We ran PBE on ilmenite-type MgSnO3 (space group R-3) and found that its stiffness matrix element C33 is 218.8 GPa, its stiffness matrix element C44 is 64.20 GPa, its Poisson's ratio from the Hill-averaged bulk and shear moduli is 0.278, its polycrystalline longitudinal elastic wave velocity vl is 6.629 km s⁻¹, its polycrystalline shear wave velocity is 3.677 km s⁻¹ and its elastic Debye temperature θD is 537.0 K. When a free-standing 2D crystal of S2Ta is calculated with r2SCAN, the electronic DOS in a window of about ±0.2 eV centered on the Fermi energy is 0.738 states/eV per atom and the average two-dimensional elastic modulus E2D is 112.3 N/m. When Au5Pd3Sn8 (space group P-3m1) (-1.5% (0001) biaxial strain) is calculated with PET-MAD-S 1.6 (machine-learned potential), the volume per atom is 21.4 Å3/atom. When Al3MoNiPt (space group Amm2) (uniaxially strained by +1.2% along [100]) is calculated with r2SCAN, the unit-cell parameter a is 3.522 Å, the b is 3.892 Å, the lattice parameter c is 12.13 Å, the calculated density is 8.604 g cm⁻³, the mean nearest-neighbour (NN) spacing is 2.607 Å and the shortest center-to-vertex distance in the Mo coordination polyhedron is 2.624 Å. When AlCNbSi (space group R3m) is calculated with PBE, the electronic DOS in a window of about ±0.2 eV centered on the Fermi energy is 0.291 states/eV per atom and the average electron speed at the Fermi level is 5.756 10⁵ m/s. When ordered Ga0.5Al0.5Sb (space group P3m1) is calculated with MACE-MPA-0 (machine-learned potential), the Voigt–Reuss–Hill shear modulus is 25.70 GPa, the Hill Young's modulus EH is 66.03 GPa, the stiffness matrix element C11 is 87.13 GPa, the stiffness matrix element C12 is 38.02 GPa, the stiffness matrix element C13 is 27.47 GPa and the stiffness matrix element C33 is 99.04 GPa. When RbTi2PCl6 (space group P4/mmm) is calculated with PBEsol (remark: doubtful), the heat of formation is -1.11 eV atom⁻¹. When Ge5Si6Sn (space group P3m1) is calculated with PET-OMat-S (machine-learned potential), the lowest ω_opt(Γ) (< 0 if imaginary) is 39.77 1/cm. We ran SevenNet-0 (machine-learned potential) on Al5Co4Ni (space group P4/m) and found that its Voigt–Reuss–Hill shear modulus is 68.68 GPa, its Hill Young's modulus EH is 183.0 GPa, its stiffness matrix element C11 is 273.0 GPa, its stiffness matrix element C12 is 118.4 GPa, its stiffness matrix element C13 is 155.2 GPa and its stiffness matrix element C33 is 234.3 GPa. We ran PBE+D3(BJ) on ordered AgGaS0.5Se1.5 (space group P3m1) and found that its heat of formation is -0.07 eV atom⁻¹. When Li8OSe3 (space group Pm-3m) is calculated with PBE (remark: doubtful), the mh* (harmonic average over directions) is 0.890 mₑ. We ran PET-OMat-S (machine-learned potential) on corundum-type Mg4O9Ta2 and found that its volume per atom is 11.1 Å3/atom. In experiments on it, the volume is 10.82 Å³/atom (diffraction).